First-principles data

With PBE+D3(BJ), we obtain for VSnS2Se2 (space group P3m1) (under biaxial strain of +1% in the (0001) plane) a unit-cell edge length a of 3.584 Å, a c-axis lattice parameter of 11.67 Å, a density of 5.009 g cm⁻³, a mean nearest-neighbour (NN) spacing of 2.528 Å, a minimum first-shell coordination distance d_min of S of 2.403 Å and a longest S bond length in the first coordination shell of 2.567 Å. Calculations on CaIn2Al2 (space group Imm2) (cell parameters taken from SrIn2Al2) with PBEsol yield a near-Fermi-level density of states (DOS, window half-width ≈ 0.2 eV) of 0.309 states/eV per atom. Calculations on TaReSe4 (space group P-6m2) with PBE (remark: doubtful: it includes the strain energy of another functional's geometry) yield a formation enthalpy of -0.45 eV/atom. Calculations on LiO3Cl (space group P21/m) with PBEsol yield a cell volume per atom of 13.2 Å³ per atom. Measurements on unstrained CuV2O6 (triclinic, P-1) find an ordered moment of 0.7 μB (for Cu, 0 K, powder neutron diffraction with NMR extrapolation). With PBEsol, we obtain for copper metavanadate (space group P-1) (under biaxial strain of -0.75% in the (010) plane) a largest atomic spin magnetic moment of 0.555 Bohr magnetons and an E(ε) − E(0) of 1.368 meV/atom. Calculations on AlZrTaC3 (space group C2/m) with SevenNet-0 (machine-learned potential) yield a B0 of 235 GPa. With PBE, we obtain for germanium diselenide (space group I-42d) (uniaxially strained by +4.5% along [001]) a cell volume per atom of 29.2 Å³ per atom. With revPBE+D3(BJ), we obtain for CuBiSe2 (space group R-3m) a near-Fermi-level density of states (DOS, window half-width ≈ 0.2 eV) of 0.160 states/eV per atom and an average Fermi velocity of 5.060 10⁵ m/s. Calculations on MnZnO2 (space group P-6m2) with rigid-ion Morse (force field) (remark: not the ground state) yield a cell volume per atom of 11.9 Å³ per atom. With LAK, we obtain for Ge2SSe (space group R-3m) (remark: doubtful: the gap is so narrow that the bands may be inverted) a harmonic mean of the directional hole effective masses of 0.028 m_e. With HSE06@PBE, we obtain for alpha-zinc chloride a calculated minimum direct energy gap of 5.427 eV. With PBEsol, we obtain for hexagonal lithium phosphide (under biaxial strain of +0.5% in the (11-20) plane) a min. optical phonon freq. at Γ (imag. as negative) of 126.8 1/cm. With PBE, we obtain for Ba2ZrTiO6 (space group Pmm2) a cell volume per atom of 14.1 Å³ per atom. Calculations on Ba3SrSn4O12 (space group Pmm2) (uniaxially strained by +1.2% along [100]) with PBEsol yield a unit-cell edge length a of 5.873 Å, a b-axis length of 8.167 Å, a c-axis lattice parameter of 5.811 Å, a density of 6.950 g cm⁻³, a mean nearest-neighbour (NN) spacing of 2.186 Å and a minimum first-shell coordination distance d_min of Sr of 2.600 Å. Calculations on B2 LuIr (space group Pm-3m) (under biaxial strain of +0.5% in the (001) plane) with r2SCAN (remark: doubtful) yield a near-Fermi-level density of states (DOS, window half-width ≈ 0.2 eV) of 0.184 states/eV per atom and an average Fermi velocity of 2.351 10⁵ m/s. With PBEsol, we obtain for ZrMoO5 (space group Pm) ((010) biaxial strain, ε∥ = +2%, ε⊥ = 0) (remark: doubtful) a CBM effective mass of 0.72 m_e. With PBEsol, we obtain for Au2CuIn3Sn6 (space group P3m1) (-0.8% biaxial strain in the (0001) plane) (remark: doubtful) an E(ε) − E(0) of 1.171 meV/atom. With PBE+D3(BJ), we obtain for HfSSe (space group P3m1) a B0 of 38 GPa. Calculations on SnGe5N8 (space group F-43m) (+1.6% uniaxial strain along [001], other dimensions held) with PET-MAD-S 1.6 (machine-learned potential) yield an E(ε) − E(0) of 2.638 meV/atom and a σ (uniaxial, tension positive) of 5.009 GPa. Calculations on Ti5HfCN5 (space group Cm) with PBE yield a minimum first-shell coordination distance d_min of Hf of 2.196 Å and a longest Hf bond length in the first coordination shell of 2.212 Å. Calculations on La4Fe3O10 (space group I4/mmm) with PBE+U yield a formation enthalpy of -2.87 eV/atom. With HSE06, we obtain for LuCuNCl (space group P3m1) a calculated minimum direct energy gap of 3.824 eV. With PBE, we obtain for L12 Fe3Ni (space group Pm-3m) a near-Fermi-level density of states (DOS, window half-width ≈ 0.2 eV) of 1.276 states/eV per atom, an average Fermi velocity of 2.811 10⁵ m/s, a spin polarization near EF of -8.31 % and a largest atomic spin magnetic moment of 2.207 Bohr magnetons. Calculations on Ga2PAs (space group P3m1) with GFN1-xTB (tight binding) (remark: without LO-TO splitting) yield a maximum zone-center phonon frequency (no LO-TO splitting) of 327 1/cm.